[DFT (LDA)] GaCu2In [P4/mmm]: D(E) averaged from about 0.4 eV below to about 0.4 eV above EF = 0.321 states/eV per atom
[SevenNet-l3i5 (machine-learned potential)] NiVP [P-62m], neutral vanadium on the P site (9-fold site), 27-atom supercell, elemental reference states: E_f = 2.10 eV
[DFT (LDA)] Al6FeSi2(10-10) surface [P-62m], film thickness 5.8 Å: total magnetic moment per atom = 0.02 μ_B/atom
[r2SCAN+D3(BJ)+SOC] TiGeO4 [P21212], substitutional Si impurity at the Ge site, substitution level 1/8 (remark: doubtful: the cell isn't fully relaxed): substitution energy = -2.80 eV
[DFT-PBEsol] Hf3NbMo2N6 [R3], neutral N vacancy (site 1 of 2), 48-atom cell, from the pure elements: E_f = 3.70 eV
[DFT-r2SCAN] MnCrV4 [P4/mmm]: V/N = 12.3 Å3/atom
[PET-OMAD-S (machine-learned potential)] Ga3RhCa3Ge2 [P-62m]: bulk elastic modulus = 68 GPa
[DFT-PBEsol] VO2 [Cmcm]: formation energy per atom = -2.37 eV atom⁻¹ [experiment: VO2 (P21/c): formation enthalpy = -713.8 kJ/mol (298 K, Kubaschewski thermochemical tables)]